Computed values

Calculations on antifluorite Li2Se (Fm-3m) (at 3 GPa) with PBEsol on HSE06 bands + SOC yield an electron mobility (directional average, 300 K) of 170.0 cm² V⁻¹ s⁻¹ and a μ_h (300 K, directional average) of 42.65 cm² V⁻¹ s⁻¹.

Calculations on rock-salt ScP (Fm-3m) with GGA-PBEsol yield a compression modulus of 104 GPa.

With GGA-PBEsol, we obtain for intermetallic Cu2Al3 (P-3m1) (ε_biax = -2% in the (0001) plane) a strain component in the direction normal to (0001) of 0.906 %.

With HSE06@PBE, we obtain for yellow TlI a calculated electronic band gap of 2.65 eV. Measurements on it find a band gap of 2.79 eV.

Calculations on hafnium zirconium nitride (HfZr2N3) (I4/mmm) with GGA-PBEsol yield a compression modulus of 276 GPa.

Calculations on hexagonal MoP (ε_biax = +1.5% in the (10-10) plane) with GGA-PBEsol yield a lowest zone-center optical phonon frequency (negative if imaginary) of 393.5 cm⁻¹, a λ_e-ph of 0.281 and an electron mean free path at 300 K of 10.40 nm.

With GGA-PBEsol, we obtain for NbFeSb half-Heusler (at 12 GPa) a ν_H of 0.312, a polycrystalline P-wave velocity of 6.314 km s⁻¹, a S-wave velocity of the polycrystalline material of 3.302 km s⁻¹ and a θ_D from the mean sound velocity of 435.9 K. When NbFeSb (F-43m) at ambient pressure is measured, the Debye temperature is 375 K (polycrystal, calorimetric, C/T vs T² fit below 11 K).

With GGA-PBEsol, we obtain for potassium beryllium arsenide (K4BeAs2) (R-3m) a calculated density of 2.228 g/cm3, an average nearest-neighbor distance ⟨d_NN⟩ of 2.800 Å, an a-axis length of 5.623 Å, a cell length c of 25.74 Å and a mean first-shell distance ⟨R⟩ for the As site of 2.077 Å. Experimentally, it has a = 5.681, c = 25.8 Å.

Calculations on CrB-type NiB (at 9 GPa) with PET-OMat-S (machine-learned potential) yield a volume per atom of 7.8 Å^3/atom. Experimentally, NiB (Cmcm) at ambient pressure has a volume of 8.02 Å³/atom (diffraction).

With PET-OMat-S (machine-learned potential), we obtain for mercury zinc sulfide (HgZn2S3) (I-4m2) a lowest zone-center optical phonon frequency (negative if imaginary) of 36.01 cm⁻¹.

With GGA-PBEsol, we obtain for intermetallic TiRh2In (Fm-3m) (constrained to the TiCu2In lattice) an average nearest-neighbor distance ⟨d_NN⟩ of 2.670 Å and a mean bond length between the Rh site and its 8 nearest neighbours of 2.670 Å.

With LDA, we obtain for intermetallic TaW2 (I4/mmm) a resistivity–mean free path product in the basal plane of 8.888 10⁻¹⁶ Ω m² and a bulk resistivity × MFP, c direction of 10.13 10⁻¹⁶ Ω m².